## trigonal Al₂GaN₃ (P3m1, no. 156), +1.5% biaxial strain parallel to (101̄0), zero out-of-plane strain
GLLB-SC results
computed band gap: 4.43 eV
measured: Al2GaN3 (alloy, P63mc): band gap 4.87 eV (film, optical transmittance and reflectance)